{"formula": "Fe3Co", "sg": "P4/mmm", "measured": "Fe0.75Co0.25 (alloy, Im-3m): saturation moment per atom = 2.45 μB (magnetization)", "xc": "DFT (r2SCAN)", "net magnetic moment μ [μB per atom]": 2.44}
{"formula": "silver copper fluoride AgCu₂F₆", "sg": "C2/m, No. 12", "xc": "r2SCAN+U", "theoretical VBM–CBM gap [eV]": 1.09}
{"formula": "AgCr5S8", "sg": "P21/m", "xc": "DFT (r2SCAN)", "bulk modulus B_0 [GPa]": 65}
{"formula": "Be3N2", "sg": "Ia-3", "measured": "Be3N2 (Ia-3): band gap = 3.8 eV (film, ellipsometry)", "xc": "hybrid DFT (HSE06)", "theoretical VBM–CBM gap [eV]": 4.57}
{"formula": "(100)-oriented anticotunnite Cs₂Se surface", "xc": "DFT (r2SCAN)", "E_surf [J/m²]": 0.21}
{"formula": "titanium cobalt germanide TiCo₆Ge₆", "sg": "P6/mmm, No. 191", "xc": "DFT (r2SCAN)", "enthalpy of formation [eV per atom]": -0.14}
{"formula": "Ba₅Hg intermetallic", "sg": "C2/m, No. 12", "xc": "DFT (r2SCAN)", "enthalpy of formation [eV per atom]": -0.20}
{"formula": "Sc₃Ni₃Ga intermetallic", "sg": "Cmcm, No. 63", "case": "(011) slab, spin polarisation off", "xc": "DFT (r2SCAN)", "E_surf [J/m²]": 1.58}
{"formula": "HfZr2N4", "sg": "Cmcm", "xc": "hybrid DFT (HSE06)", "theoretical VBM–CBM gap [eV]": 0.72}
{"formula": "lanthanum germanide La₃Ge", "sg": "P4₂/n, No. 86", "case": "(111) slab", "xc": "DFT-PBEsol", "E_surf [J/m²]": 0.96}
{"formula": "lithium silver oxide LiAg₃O₂", "sg": "Ibam, No. 72", "xc": "hybrid DFT (HSE06)", "theoretical VBM–CBM gap [eV]": 1.84}
{"formula": "RbBiO2", "sg": "C2/c", "xc": "hybrid DFT (HSE06)", "theoretical min. direct gap [eV]": 3.06}
{"formula": "Gd₂Co₂Cu intermetallic", "sg": "Immm, No. 71", "xc": "DFT (r2SCAN)", "bulk modulus B_0 [GPa]": 86}
{"formula": "scandium rhodium carbide Sc₃RhC₄", "sg": "C2/m, No. 12", "case": "(110) slab", "xc": "DFT (r2SCAN)", "work function φ [eV]": 3.54}
{"formula": "lanthanum gold oxide La₄Au₂O", "sg": "I4/mmm, No. 139", "xc": "DFT (r2SCAN)", "modulus of rigidity [GPa]": 22, "E [GPa]": 60}
{"formula": "Ca1 F6 Ge1", "sg": "R3̄, No. 148", "xc": "DFT (r2SCAN)", "net magnetic moment μ [μB per atom]": 0.00}
{"formula": "half-Heusler MnPtSn", "sg": "F4̄3m, No. 216", "xc": "DFT (r2SCAN)", "enthalpy of formation [eV per atom]": -0.55}
{"formula": "Cu5 O10 P2", "sg": "P1̄, No. 2", "xc": "r2SCAN+U", "modulus of rigidity [GPa]": 41, "E [GPa]": 105}
{"formula": "(112)-oriented As1 La1 Te1 surface", "sg": "Pnma, No. 62", "xc": "DFT (r2SCAN)", "E_surf [J/m²]": 0.67}
{"formula": "Ba4InSbO8", "sg": "Cmmm", "xc": "derived from G0W0@HSE06", "G₀W₀ quasiparticle gap opening relative to HSE06 [eV]": 0.84}
{"formula": "lanthanum copper silicide LaCuSi", "sg": "P6₃/mmc, No. 194", "xc": "r2SCAN, harmonic", "min. optical phonon freq. at Γ (DFT-r2SCAN, neg. if imag.) [cm^-1]": 81, "highest q = 0 phonon frequency from the analytic part of the r2SCAN dynamical matrix [cm^-1]": 282, "min. cell-doubling phonon freq. (r2SCAN, imaginary as negative) [cm^-1]": 52, "frequency of the leading phonon instability in r²SCAN (negative, 0 if no mode is unstable) [cm^-1]": 0, "upper limit of the r2SCAN phonon spectrum [cm^-1]": 314, "average phonon frequency (r2SCAN) [cm^-1]": 160}
{"formula": "Ti₂TaSn intermetallic", "sg": "Cmcm, No. 63", "case": "(130) slab", "xc": "DFT (r2SCAN)", "E_surf [J/m²]": 1.97}
{"formula": "platinum chromium oxide PtCrO₄", "sg": "I4₁md, No. 109", "xc": "DFT (r2SCAN)", "largest atomic magnetic moment [Bohr magnetons]": 1.94, "magnetic polarization J [T]": 0.38, "absolute DOS spin polarization at E_F [%]": 100, "energetic preference for ferromagnetism over the lowest-lying alternative ordering [meV per magnetic atom]": 47}
{"formula": "mercury cobalt sulfide HgCo₂S₄", "sg": "Fd3̄m, No. 227", "case": "(111) slab, spin polarisation off", "xc": "r2SCAN+rVV10", "remark": "may be polar", "E_surf [J/m²]": 1.21}
{"formula": "Ca1 Cu1 F1 S1", "sg": "P4/nmm, No. 129", "xc": "r2SCAN+rVV10", "bulk modulus B_0 [GPa]": 86}
{"formula": "InGeO3", "sg": "P-31m", "xc": "DFT (r2SCAN)", "mass per unit volume [g/cc]": 5.36, "decomposition energy (negative if stable) [meV/atom]": 82, "cohesive energy E_c [eV per atom]": 4.63}
{"formula": "orthorhombic CaTiO₃", "measured": "shear modulus = 104 GPa (perovskite), bulk modulus = 180.6 GPa (X-ray diffraction in a diamond-anvil cell)", "xc": "hybrid DFT (HSE06)", "HSE06 Young's modulus [GPa]": 290, "modulus of rigidity [GPa]": 116, "Heyd–Scuseria–Ernzerhof (HSE06) bulk modulus B [GPa]": 194, "isotropic aggregate Poisson's ratio": 0.251}
{"formula": "vanadium ruthenium silicide V₃Ru₄Si", "sg": "R3̄m, No. 166", "xc": "DFT (r2SCAN)", "enthalpy of formation [eV per atom]": -0.49}
{"formula": "copper manganese selenide Cu₄MnSe₄", "sg": "C2/m, No. 12", "xc": "DFT (r2SCAN)", "volume per atom [Å^3/atom]": 18.3}
{"formula": "Ba2 Co1 La2 O12 Te2", "sg": "R3̄, No. 148", "measured": "saturation moment per atom = 0.1105 μB (powder, in a saturating field, 1.3 K, pulsed-field magnetisation)", "xc": "DFT (r2SCAN)", "net magnetic moment μ [μB per atom]": 0.00}
{"formula": "(010)-oriented Ag2 Cd1 S1 Se3 Si1 surface", "sg": "P1, No. 1", "xc": "DFT (r2SCAN)", "E_surf [J/m²]": 0.33}
{"formula": "barium nickel oxide Ba₃NiO₄", "sg": "Pnnm, No. 58", "xc": "hybrid DFT (HSE06)", "volume per atom [Å^3/atom]": 20.0}